r2SCAN+rVV10 run on Y2Mg3ONSe3Br [P21/m, monoclinic] finished: volume = 19.5 Å³ per atom
DFT-r2SCAN run on Li2C2 [Immm, orthorhombic] finished: volume = 11.7 Å³ per atom [measured: volume 11.99 Å³/atom (diffraction)]
DFT-r2SCAN run on MgGaAlO4 [P4122] finished: volume = 9.6 Å³ per atom
DFT-r2SCAN run on LaY3Hf2Ta2N10 [P1, triclinic] finished: volume = 14.8 Å³ per atom
DFT-r2SCAN run on InZr2N3 [P-3m1, trigonal] finished: volume = 14.4 Å³ per atom
DFT-r2SCAN run on LiAg3Ti2O6 [C2/m] finished: volume = 12.2 Å³ per atom
DFT-r2SCAN run on Ba3Au(PF6)8 [Fmm2, orthorhombic] finished: volume = 14.6 Å³ per atom
DFT-r2SCAN run on Mg12TeS11 [Pmmm] finished: volume = 18.4 Å³ per atom
DFT-r2SCAN run on Ba2Ca3Si2N6 [C2/m] finished: volume = 16.7 Å³ per atom
r2SCAN+U run on Rb6Fe6SnSi17O48 [P1, triclinic] finished: volume = 15.2 Å³ per atom
DFT-r2SCAN run on Y2HfN3 [Immm, orthorhombic] finished: volume = 13.4 Å³ per atom
DFT-HSE06 run on NbO(AsO4) [P4/n] finished: volume = 12.9 Å³ per atom
r2SCAN+rVV10 run on Tl7Pb15Bi5O [R3m, rhombohedral] finished: volume = 29.8 Å³ per atom
BEEF-vdW run on Sr3LaAl8 [Pmma, orthorhombic] finished: volume = 24.7 Å³ per atom
r2SCANh run on Ag14In7Ga6IrO28 [P-3] finished: volume = 13.3 Å³ per atom
DFT-r2SCAN run on AcFe9Si4 [P63/mmc, hexagonal] finished: volume = 13.7 Å³ per atom
DFT-r2SCAN run on TlRh3O6 [Cmmm, orthorhombic] finished: volume = 11.6 Å³ per atom
DFT-HSE06 run on wurtzite AlAs [P63mc] finished: volume = 22.9 Å³ per atom [measured: AlAs (F-43m): volume 22.67 Å³/atom (diffraction)]
DFT-HSE06 run on Si6P2S9 [P-43m] finished: volume = 28.3 Å³ per atom
r2SCAN+rVV10 run on CdInPTe [R3m, rhombohedral] finished: volume = 29.6 Å³ per atom
r2SCAN+U run on Ni4TiO6 [Fddd, orthorhombic] finished: volume = 9.9 Å³ per atom
DFT-HSE06 run on YMn11Ge11O33(BO3) [P1, triclinic] finished: volume = 12.0 Å³ per atom
DFT-PBEsol run on Sc8ThN9 [I4/mmm, tetragonal] finished: volume = 12.0 Å³ per atom
DFT-r2SCAN run on YAuO2 [P63/mmc] finished: volume = 16.5 Å³ per atom